Measurements on Hf (P63/mmc) find a volume of 22.38 Å³/atom (diffraction). When rhombohedral Hf (R-3m) is calculated with DFT-PBEsol, the average volume per atom is 21.6 Å3/atom.

When rhombohedral titanium iridium nickel silicide Ti3IrNi3Si5 (R3m) is calculated with optB88-vdW, the density of states within about 0.4 eV of the Fermi energy is 0.479 states/eV per atom.

We ran DFT (LDA) on tetragonal Fe-Pt-Ga compound FePtGa2 (P4/mmm) and found that its magnetic moment is 0.08 Bohr magnetons per atom.

We ran DFT (LDA) on trigonal Ag-Cu-Al compound Ag2CuAl3 (P3m1) (remark: doubtful) and found that its density of states within about 0.2 eV of the Fermi energy is 0.254 states/eV per atom.

We ran HISS on Ba2IrHgN (P4/mmm) (remark: without LO-TO splitting) and found that its maximum zone-center phonon frequency (no LO-TO splitting) is 801 cm⁻¹.

When Na2AlNiO4 (P2/m) is calculated with PBEsol+DMFT (remark: not the ground state), the highest long-lived on-site d-electron moment in the paramagnetic (PM) phase is 0.974 Bohr magnetons, the largest equal-time local magnetic moment of any d shell is 1.378 Bohr magnetons and the effective mass enhancement is 3.694.

When tetragonal lead germanide PbGe3 (P-4m2) (+1% equibiaxial strain in (110), other strain components zero) is calculated with hybrid DFT (HSE06), the density of states within about 0.2 eV of the Fermi energy is 0.049 states/eV per atom.

When monoclinic Sr-Ir compound Sr2Ir (C2/m) is calculated with DFT-PBEsol, the transverse elastic wave velocity in the polycrystal is 1.496 km s⁻¹ and the Debye temperature from elastic constants is 159.4 K.